Calculated properties

| crystal | space group | case | experimental value | theory | result |
|---|---|---|---|---|---|
| davemaoite (calcium metasilicate) | Pm-3m, no. 221 | Ca-site Na (NaCa), substituted fraction x = 1/8 | - | PBEsol+D3(BJ) | calculated maximum bandgap in the neighbourhood of the Fermi energy 4.208 eV; calculated electronic gap between occupied and empty levels 0.000 eV |
| cubic BAs | F-43m | Cu substituting for B, 1 in 27 | undoped BAs (F-43m): band gap 1.8 eV (approximate value) | r2SCAN+rVV10 | calculated maximum bandgap in the neighbourhood of the Fermi energy 0.796 eV; calculated electronic gap between occupied and empty levels 0.000 eV |
| beta-tellurium trioxide | - | - | band gap 3.25 eV (VF3-type rhombohedral (phase I, beta-TeO3), powder) | HSE06 | calculated maximum bandgap in the neighbourhood of the Fermi energy 2.998 eV; calculated electronic gap between occupied and empty levels 2.998 eV |
| CdPb5S6 | C2/m, no. 12 | - | - | r2SCAN | calculated maximum bandgap in the neighbourhood of the Fermi energy 1.134 eV; calculated electronic gap between occupied and empty levels 1.134 eV |
| Al6GaNP6 | Cm, no. 8 | Al-site Mg (MgAl) (site 2 of 6), substituted fraction x = 1/18 | - | HSE06 | calculated maximum bandgap in the neighbourhood of the Fermi energy 1.355 eV; calculated electronic gap between occupied and empty levels 0.000 eV |
| ordered Zr0.5Ti0.5Ge2O6 | C2, no. 5 | neutral O vacancy (VO) (site 3 of 6), cell size N_atoms = 36 | - | HSE06 | calculated maximum bandgap in the neighbourhood of the Fermi energy 2.886 eV; calculated electronic gap between occupied and empty levels 2.886 eV |
| Cu3CsO2 | P-3m1, no. 164 | Cu-site Pt (PtCu), doped with 11.1% platinum | - | HSE06 | calculated maximum bandgap in the neighbourhood of the Fermi energy 1.428 eV; calculated electronic gap between occupied and empty levels 1.049 eV; total spin moment ms of the cell 1 Bohr magnetons; max. atomic spin moment ms 0.397 Bohr magnetons |
| aluminum vanadate | F-43m, no. 216 | - | - | LDA | calculated maximum bandgap in the neighbourhood of the Fermi energy 3.301 eV; calculated electronic gap between occupied and empty levels 3.301 eV |
| ReCa2LiO6 | C2/m, no. 12 | - | - | r2SCAN+D3(BJ) | calculated maximum bandgap in the neighbourhood of the Fermi energy 2.430 eV; calculated electronic gap between occupied and empty levels 2.430 eV |
| BaH5O3Cl | P4/nmm, no. 129 | Ba-site Lu (LuBa), substituted fraction x = 1/4 | - | HSE06+D3(BJ) | calculated maximum bandgap in the neighbourhood of the Fermi energy 5.498 eV; calculated electronic gap between occupied and empty levels 0.000 eV |
| calcium pyrotantalate | C2/m, no. 12 | - | - | HSE06 | calculated maximum bandgap in the neighbourhood of the Fermi energy 6.300 eV; calculated electronic gap between occupied and empty levels 6.300 eV |
| ZnHgCdS3 | P1, no. 1 | neutral Hg-on-S antisite (HgS) (site 1 of 4), cell size N_atoms = 24 | - | rev-vdW-DF2 | calculated maximum bandgap in the neighbourhood of the Fermi energy 0.494 eV; calculated electronic gap between occupied and empty levels 0.000 eV |
| Al5In2P2As5 | Cm, no. 8 | neutral P vacancy (VP) (next to 4 Al), cell size N_atoms = 42 | - | DD-RSH-CAM | calculated maximum bandgap in the neighbourhood of the Fermi energy 0.490 eV; total spin moment ms of the cell 1 Bohr magnetons; max. atomic spin moment ms 0.054 Bohr magnetons |
| HfNH | F-43m, no. 216 | N-site As (AsN), doped with 5% arsenic | - | HSE06 | calculated maximum bandgap in the neighbourhood of the Fermi energy 2.362 eV; calculated electronic gap between occupied and empty levels 2.362 eV |
| AsSBr | P21/m, no. 11 | As-site Zn (ZnAs), substituted fraction x = 1/8 | undoped AsSBr (phase not stated): optical gap 2.67 eV (absorption edge) | HSE06+D3(BJ) | calculated maximum bandgap in the neighbourhood of the Fermi energy 1.941 eV; calculated electronic gap between occupied and empty levels 0.000 eV |
| Ge6SnSe8 | - | atomically thin sheet | - | PBEsol | calculated maximum bandgap in the neighbourhood of the Fermi energy 0.654 eV; calculated electronic gap between occupied and empty levels 0.654 eV |
| ordered Ge0.9Si0.1 | I-4, no. 82 | - | - | SOGGA | calculated maximum bandgap in the neighbourhood of the Fermi energy 0.233 eV; calculated electronic gap between occupied and empty levels 0.233 eV |
| Ga2SrB2O7 | R32, no. 155 | - | - | HSE06 | calculated maximum bandgap in the neighbourhood of the Fermi energy 5.707 eV; calculated electronic gap between occupied and empty levels 5.707 eV |
| CuC4NH3I | P-1, no. 2 | Cu-site Ag (AgCu), substituted fraction x = 1/4 | undoped CuC4NH3I (P-1): band gap 2.28 eV (powder, diffuse reflectance) | HSE06+D3(BJ) | calculated maximum bandgap in the neighbourhood of the Fermi energy 2.058 eV; calculated electronic gap between occupied and empty levels 2.058 eV |
| CdZnSeTe | I212121 | P substituting for Se (site 2 of 2), 1 in 8 | - | PBEsol | calculated maximum bandgap in the neighbourhood of the Fermi energy 0.648 eV; calculated electronic gap between occupied and empty levels 0.000 eV |
| Sc2Mg3SiO8 | Cm, no. 8 | - | - | DD-RSH-CAM | calculated maximum bandgap in the neighbourhood of the Fermi energy 7.398 eV; calculated electronic gap between occupied and empty levels 7.398 eV |
| antarcticite (CaH12O6Cl2) | - | neutral Cl vacancy (VCl), cell size N_atoms = 42 | - | r2SCAN | calculated maximum bandgap in the neighbourhood of the Fermi energy 3.952 eV; calculated electronic gap between occupied and empty levels 0.252 eV |
| BeCu2SiSe4 | I-42m | As substituting for Se, 5% As | - | r2SCAN | calculated maximum bandgap in the neighbourhood of the Fermi energy 0.733 eV; calculated electronic gap between occupied and empty levels 0.000 eV |
| HfNAt | - | N-site O (ON) in a sheet, substituted fraction x = 1/8 | - | r2SCAN+D3(BJ) | calculated maximum bandgap in the neighbourhood of the Fermi energy 1.435 eV; calculated electronic gap between occupied and empty levels 0.000 eV |